Simulation summary

| compound | space group | method | V/N [Å³/atom] | expt. |
|---|---|---|---|---|
| ullmannite-type PdSbTe | - | r2SCAN | 24.1 | volume = 23.27 Å³/atom (diffraction) |
| Cs3S5 | P1, No. 1 | r²SCAN+rVV10 | 33.9 | - |
| yttrium oxide sulfide | Immm, No. 71 | r2SCAN | 19.4 | - |
| AuKS | Cmcm, No. 63 | r²SCAN+rVV10 | 26.3 | volume = 26.89 Å³/atom (diffraction) |
| GaZnNb | I41/amd, No. 141 | PBE | 15.9 | - |
| BiPb2F7 | I4, No. 79 | r2SCAN | 15.3 | - |
| lanthanum lutetium oxide | R3c, No. 161 | r2SCAN | 15.0 | - |
| ZnCaSi5As | P-3m1, No. 164 | r2SCAN | 20.8 | - |
| lithium hexafluorostannate | P-31m, No. 162 | r²SCAN+rVV10 | 10.4 | - |
| BaGdSb | I4/mmm | PBE | 36.7 | - |
| Hf2LiTe3 | P63/mmc, No. 194 | r²SCAN+rVV10 | 23.7 | - |
| PdIr2Rh2 | I4/mmm, No. 139 | r2SCAN | 14.2 | - |
| BeIrBa | P4/nmm, No. 129 | r²SCAN+rVV10 | 21.8 | - |
| BaCa2N2 | P-3m1 | r2SCAN | 20.0 | - |
| Lu2ThZrSb2 | C2/m | r²SCAN+rVV10 | 26.4 | - |
| TiLi5N3 | C2/m, No. 12 | r2SCAN | 9.5 | - |
| NbUO5F | P-1, No. 2 | r²SCAN+rVV10 | 14.5 | - |
| delta′-NbN | P63/mmc | PBE | 10.7 | volume = 10.55 Å³/atom (diffraction) |
| GdSAt | Pmmn | r²SCAN+rVV10 | 36.4 | - |
| sodium cadmium orthophosphate | Fdd2, No. 43 | r²SCAN+rVV10 | 12.1 | NaCdPO4 (Pna21): volume = 12.71 Å³/atom (diffraction) |
| RuNdSi2 | P21/m, No. 11 | r2SCAN | 18.5 | volume = 18.17 Å³/atom (diffraction) |
| ordered Rb0.5Li0.5YO2 | P2/m, No. 10 | r2SCAN | 15.1 | - |
| Os2RuSc3P3 | Amm2, No. 38 | r2SCAN | 14.9 | - |
| Lu5Li4Po6Te4 | P-3m1, No. 164 | r²SCAN+rVV10 | 29.5 | - |